[r2SCAN+rVV10] Bi3S5 in R-3m: mean atomic volume = 25.8 A^3/atom
[r2SCAN+U] tetragonal Ni2HfO4 in P-4m2, no. 115: mean atomic volume = 11.2 A^3/atom
[r2SCANh] rhombohedral GaAlO3 in R32, no. 155: mean atomic volume = 9.0 A^3/atom
[r2SCAN+rVV10] trigonal Ga2GeSb in P-3m1, no. 164: mean atomic volume = 23.9 A^3/atom
[r²SCAN] orthorhombic MgTa in Cmme, no. 67: mean atomic volume = 19.5 A^3/atom
[HSE06] monoclinic Ca3MoO5 in C2/m, no. 12: mean atomic volume = 13.3 A^3/atom
[r²SCAN] orthorhombic InGa3O6 in Pbca, no. 61: mean atomic volume = 11.8 A^3/atom
[r2SCAN+rVV10] hexagonal Ga2TeS in P63mc, no. 186: mean atomic volume = 25.9 A^3/atom
[r²SCAN] Ir5Bi in P4/nmm: mean atomic volume = 17.6 A^3/atom
[r²SCAN] orthorhombic CuGaMoO5 in Pca21, no. 29: mean atomic volume = 11.2 A^3/atom
[r²SCAN] rhombohedral Ca3Nb4O12F2 in R-3m, no. 166: mean atomic volume = 13.5 A^3/atom; vs lab value: Ca3Nb4O12F2 (P4332): volume 13.59 Å³/atom (diffraction)
[r²SCAN] monoclinic Sr5VSb4 in C2, no. 5: mean atomic volume = 33.9 A^3/atom
[PBEsol] Mn2Be in I4/mcm: mean atomic volume = 9.2 A^3/atom
[r²SCAN] Mg2ZrO3 in I-4m2: mean atomic volume = 10.7 A^3/atom
[r²SCAN] cubic YIn3O3 in I4132, no. 214: mean atomic volume = 18.2 A^3/atom
[r²SCAN] cubic In4Si in P-43m, no. 215: mean atomic volume = 27.3 A^3/atom
[r2SCAN+rVV10] rhombohedral FeSc2RuTe6 in R-3, no. 148: mean atomic volume = 25.8 A^3/atom
[r²SCAN] triclinic KCoO2 in P1, no. 1: mean atomic volume = 16.9 A^3/atom; vs lab value: KCoO2 (P4/nmm): volume 14.36 Å³/atom (diffraction)
[r2SCAN+rVV10] orthorhombic Fe2Au5As3 in Fmmm, no. 69: mean atomic volume = 17.8 A^3/atom
[r²SCAN] cubic Hf3Ti4Fe16In in P-43m, no. 215: mean atomic volume = 13.9 A^3/atom
[r²SCAN] tetragonal LaTaCuSi in P4/nmm, no. 129: mean atomic volume = 21.6 A^3/atom
[r²SCAN] monoclinic La3Au5Si2 in Cm, no. 8: mean atomic volume = 23.1 A^3/atom
[rev-vdW-DF2] PtSbS in P213: mean atomic volume = 20.3 A^3/atom
[r²SCAN] monoclinic TiBN2 in P21, no. 4: mean atomic volume = 8.8 A^3/atom